Computed values

* Pd2PtAu7Ag [Cm]: PET-OMat-S (machine-learned potential) bulk modulus B 145 GPa
* Hf₂ZrTi₃In₂ [Fmmm]: PET-OMat-S (machine-learned potential) bulk modulus B 93 GPa
* Cu₄ZnHgSn₂Se₆Te₂ [Cm]: SevenNet-0 (machine-learned potential) bulk modulus B 48 GPa
* Ti₃Mo₂Al [P4/mmm]: EAM (force field) (remark: doubtful: it relaxed to a cell whose proportions differ from the given one's by over 8%) bulk modulus B 129 GPa
* TiRh₂Al [I4/mmm]: DFT (PBEsol) bulk modulus B 216 GPa
* zirconium germanate [P4/nbm]: hybrid DFT (HSE06) bulk modulus B 243 GPa [measured: ZrGeO4 (I41/a): bulk modulus = 238 GPa (high-pressure angle-dispersive powder X-ray diffraction)]
* Cs₃K₂NaP₃H₃ [R3]: PET-MAD-S 1.6+D3(BJ) (machine-learned potential) bulk modulus B 14 GPa
* Cd₄SSe₂Te [Amm2]: Stillinger-Weber (force field) bulk modulus B 52 GPa
* CuNiZn₂Si [P2/m]: DFT (PBEsol) bulk modulus B 137 GPa
* Ag₂SnTiS₄ [Pmn2₁]: DFT (PBEsol) bulk modulus B 41 GPa
* Cd8Zn2SeS7Te2 [C2]: SevenNet-0 (machine-learned potential) bulk modulus B 48 GPa
* CoAg₂Cu₃ [P3̄m1]: EAM (force field) bulk modulus B 121 GPa
* CaLaPd₄Ge₂ [P6̄m2]: DFT (PBEsol) bulk modulus B 79 GPa
* Cu₄In₄TeSe₃S₄ [P1]: PET-OMat-S+D3(BJ) (machine-learned potential) bulk modulus B 61 GPa
* Co₃Pt₂Al [P4/mmm]: MACE-MPA-0 (machine-learned potential) bulk modulus B 201 GPa
* TiMnSb [P4/nmm]: GAM bulk modulus B 90 GPa
* Mg4Pt4Zn3In [P-43m]: DFT (PBEsol) bulk modulus B 92 GPa
* Ti₆C₃SO [C2]: MACE-MPA-0 (machine-learned potential) bulk modulus B 168 GPa
* ScNbC₂ [P6₃/mmc]: DFT (PBEsol) bulk modulus B 236 GPa
* CsKCdPbO₄ [P2/m]: DFT (PBEsol) bulk modulus B 78 GPa
* Cs₃Rb₂AuBi₂ [R3̄m]: DFT (LDA) bulk modulus B 20 GPa
* Ta₂V₂GaGe [C2/m]: DFT (r2SCAN) bulk modulus B 199 GPa
* Ba₂Sr₂P₂O [I4/mmm]: hybrid DFT (HSE06) bulk modulus B 50 GPa
* ZrIrCu [Cmcm]: MACE-MPA-0 (machine-learned potential) bulk modulus B 164 GPa